DFT results

MnTeS2 [R-3m], +2% biaxial strain in the (0001) plane, other dimensions held by GGA-PBEsol => energy difference ΔE with respect to the unstrained lattice 8.252 meV per atom, mean in-plane normal stress in the tension-positive convention 3.302 GPa
Pt$_7$Ir$_2$ [P$\bar{3}$1m] by rMS-RPBEl => D(E) averaged from about 0.2 eV below to about 0.2 eV above E$_F$ 1.569 states/eV per atom
Pt$_2$MoSe$_5$Te [P3m1] by r2SCAN+rVV10 => min. optical phonon freq. at Γ (imag. as negative) 20.66 cm⁻¹
ZrHfS$_2$Te$_2$, sheet, +1.5% in-plane uniaxial strain perpendicular to the shortest lattice vector, other dimensions fixed by CHGNet 0.3.0 (machine-learned potential) (remark: without LO-TO splitting) => maximum zone-center phonon frequency (no LO-TO splitting) 238 cm⁻¹
Sr6LiMgIn4 [C2/m], -1.5% uniaxial strain along [100], other dimensions held by HSE06 => computed VBM–CBM gap 0.0 eV
Mg2DyIn3 [Cmmm] by GGA-PBEsol => D(E) averaged from about 0.2 eV below to about 0.2 eV above E$_F$ 1.427 states/eV per atom, DOS spin polarization near E$_F$ -73.70 %, largest local spin magnetic moment μ$_{spin}$ 4.596 Bohr magnetons
A15 niobium-tin [Pm$\bar{3}$n] by r²SCAN => enthalpy of formation -0.2 eV/atom [expt.: NbSn0.3333 (alloy, Pm-3n): formation enthalpy = -21.59 kJ/mol (298 K, Knudsen effusion mass spectrometry at high temperature)]
Sn$_2$NbS$_6$ [P$\bar{3}$1m] by r²SCAN => computed VBM–CBM gap 0.0 eV